Simulation summary

ZrOsAs(10-10) surface (P-62m), 22.7 Å thick | GAM | N(E) within ~0.2 eV of EF: 0.552 states/eV per atom
NbRuRhAl(110) surface (P4mm), 8.5 Å thick | HSE06 | theoretical E_gap: 0.00 eV
BaCu4P2(110) surface (C2/m), 3.8 Å thick | MS0 | workfunction: 3.78 eV
La2Pt4InSi3 (P-4m2), V_{Pt}^0 center (site 2 of 3), cell size N_atoms = 30 | r²SCAN+SOC | N(E) within ~0.4 eV of EF: 0.462 states/eV per atom
cubic perovskite CsCdCl3, V_{Cd}^0 center, cell size N_atoms = 40 | r2SCAN | average nearest-neighbor outward relaxation at the defect site: 0.167 Å | max. displacement of host atoms: 0.167 Å
CoPd, (0001) film, about 8 Å thick ({111} on the underlying cubic axes), with Ag for the outermost Pd | r2SCAN | N(E) within ~0.2 eV of EF: 0.614 states/eV per atom | DOS spin polarization near EF: -55.95 % | largest local magnetic moment (spin contribution): 1.914 μB
HfTiNbN3(11-20) surface (P3m1), 6.2 Å thick | r2SCAN | average nearest-neighbour interatomic distance: 2.044 Å | slab thickness between the outermost nuclei: 4.754 Å | smallest interatomic separation: 1.949 Å
Fe4Co3PtNi2 (Amm2) | PBEsol (remark: without LO-TO splitting) | highest Γ-point phonon frequency: 297 1/cm
Mn2Cr3AlSe8 (R-3m) | PBEsol | theoretical E_gap: 0.00 eV
Sr4Mg4GaSn3 (Pm) | LDA (remark: doubtful: it includes the strain energy of another functional's geometry) | mixing energy relative to SrMgSn and SrMgGa in the Pnma structure: 2.603 meV/atom
Fr2ScInCl6 (Fm-3m) | PET-MAD-S 1.6 (machine-learned potential) | min. optical phonon freq. at Γ (imag. as negative): 25.84 1/cm
fluorite-type PtSn2 (Fm-3m), Al substituting for Sn, 1 in 16 | OFR2 | N(E) within ~0.4 eV of EF: 0.337 states/eV per atom
Na6TeSeH2 (Fm-3m) | r2SCAN | theoretical E_gap: 3.41 eV
Ta8Rh(110) surface (I4/mmm), 13.6 Å thick | r²SCAN+SOC (remark: doubtful: it includes the strain energy of another functional's geometry) | surface formation energy: 2.86 J m⁻²
Ge2Si3 (I-4m2), As_{Si} center (site 2 of 3), on 1 of 18 sublattice sites | GFN1-xTB (tight binding) | theoretical largest Eg near the Fermi energy: 0.374 eV | theoretical energy separation between the highest filled and lowest empty states: 0.000 eV
Cs2PdCuCl6 (I4/mmm), neutral Cs interstitial, 30-atom cell, from the pure elements | PET-OMat-S (machine-learned potential) | defect formation energy: -0.56 eV
Au4CuSn3 (P-6m2) | rev-vdW-DF2 | N(E) within ~0.4 eV of EF: 0.401 states/eV per atom
NbWV2S5Te3 (Pm) | LDA (remark: doubtful) | E_f: -0.79 eV per atom
stannite Cu2HgGeS4 (I-42m), As_{Hg} center, on 1 of 4 sublattice sites | HSE06 (remark: doubtful) | total spin magnetic moment of the cell: 0.259 μB | largest local magnetic moment (spin contribution): 0.076 μB
LaBiAl2O6 (Imm2), P substituting for O (site 2 of 3), 16.7% P | r²SCAN+D3(BJ) (remark: doubtful) | total spin magnetic moment of the cell: 0.036 μB | largest local magnetic moment (spin contribution): 0.019 μB
CaNiAgGe (P4/nmm), (101) surface, 11.0 Å film | PBEsol | workfunction: 3.38 eV
C15 TiCo2, Nb_{Co} center, on 1 of 16 sublattice sites | N12 | N(E) within ~0.4 eV of EF: 1.425 states/eV per atom
Ti2TaMn3(110) surface (P4/mmm), 8.4 Å thick | AM05 (remark: doubtful) | workfunction: 4.22 eV
Zr3Ag5 (P4/mmm), (110) surface, 7.1 Å film | EAM (force field) | surface formation energy: 1.14 J m⁻²
Sc3Se(001) surface (Cmcm), 8.5 Å thick | MACE-MPA-0 (machine-learned potential) | surface formation energy: 1.38 J m⁻²
Ba2HgO3 (C2/c) | r2SCAN (remark: doubtful) | harmonic mean of the directional hole effective masses: 3.714 m_e
LaYCu2O2Te2 (P4mm), V_{O}^0 center, cell size N_atoms = 32 | GW (G0W0@HSE06) | theoretical largest Eg near the Fermi energy: 1.412 eV | theoretical energy separation between the highest filled and lowest empty states: 1.412 eV
Ti4AlN3 (P6_3/mmc), Ca_{Ti} center (3-fold site), 12.5% Ca doping | HSE06 (remark: doubtful) | total spin magnetic moment of the cell: 0.500 μB | largest local magnetic moment (spin contribution): 0.309 μB
Ag2HgSiS4 (I-42m) | PET-OMAD-S (machine-learned potential) | E_f: -0.35 eV per atom
chalcopyrite CdGeAs2, Mg_{Ge} center, 25% Mg doping | TASK | theoretical largest Eg near the Fermi energy: 0.552 eV | theoretical energy separation between the highest filled and lowest empty states: 0.000 eV; vs measured: undoped CdGeAs2 (I-42d): band gap 0.57 eV
W2TiVO8 (Imm2), neutral O interstitial, 36-atom cell | r2SCAN (remark: doubtful) | largest local magnetic moment (spin contribution): 1.659 μB
Au6In2Sn (C2/m), In_{Au}^0 center (next to 5 Au, 4 In and 1 Sn), cell size N_atoms = 27 | r2SCAN | N(E) within ~0.4 eV of EF: 0.311 states/eV per atom